| crystal | symmetry | case | functional | remark | result | experiment |
|---|---|---|---|---|---|---|
| W₃Co₂Ni | #164 | - | PW91 | - | density of states N(E) averaged over approximately EF ± 0.2 eV 0.955 states/eV per atom | - |
| BaPbO₂ | #123 | - | DFT (r2SCAN) | - | directionally averaged hole effective mass (harmonic mean) 0.212 m₀; GH 42.28 GPa; Young's modulus (Voigt–Reuss–Hill average) 109.2 GPa; elastic stiffness constant C11 137.7 GPa; elastic stiffness constant C12 70.75 GPa | - |
| ScInN₂ | #123 | - | DFT (LDA) | - | lowest optical phonon frequency at Γ (imaginary shown as negative) 156.2 cm-1 | - |
| InPS₄ | #82 | under biaxial strain of +0.75% in the (100) plane | HSE06@PBE | - | computed minimum direct band gap 3.531 eV | unstrained InPS4 (I-4): band gap = 3.44 eV |
| GeSi15 | Amm2 | -1.6% biaxial strain in the (010) plane | GFN1-xTB (tight binding) | - | cell volume per atom 22 A^3/atom | - |
| HgB₂CSi | #31 | - | DFT-PBEsol | - | cell volume per atom 13 A^3/atom | - |
| Ga₄TeSe₂S | #156 | - | PET-MAD-S 1.6+D3(BJ) (machine-learned potential) | - | ΔHf -0.6 eV per atom | - |
| Ga₆TeSe₂S₃ | - | 2D slab, uniaxial Δa/a0 = -0.8%, with a the shortest lattice vector | r²SCAN+D3(BJ) | doubtful | ionization energy 6.3 eV | - |
| Gd2CuO4 | I4/mmm | +3% biaxial strain in the (001) plane | MACE-MPA-0 (machine-learned potential) | - | elastic strain energy 25.72 meV atom⁻¹; mean biaxial stress (tension positive) 10.14 GPa | - |
| NiAs-type platinum monobismuthide | - | at 1.5 gigapascals | DFT-PBEsol | - | cell volume per atom 22 A^3/atom | PtBi (P63/mmc) at ambient pressure: volume = 22.13 Å³/atom (diffraction) |
| tetragonal silver tetraiodomercurate(II) | - | - | DFT-PBE | - | computed band-gap energy 1.2 eV | Ag2HgI4 (I-4): band gap = 2.45 eV (nanostructure, diffuse reflectance) |
| elemental bismuth | #225 | - | DFT (r2SCAN) | - | cell volume per atom 31 A^3/atom | Bi (R-3m): volume = 35.07 Å³/atom (78 K, diffraction) |
| Zr₃GeSn₂ | #8 | - | DFT (r2SCAN) | - | mean bond length between the Zr site and its 4 nearest neighbours 2.892 Å | - |
| NbReS₄ | - | 2D slab | PW91 | - | ionization energy 5.8 eV | - |
| hcp zinc metal | #194 | at 2 gigapascals | PET-OMAD-S (machine-learned potential) | - | cell volume per atom 14 A^3/atom | Zn (P63/mmc) at ambient pressure: volume = 15.21 Å³/atom (diffraction) |
| ZnSnO₂ | #99 | - | r²SCAN+rVV10 | - | conduction-band effective mass 0.51 m₀ | - |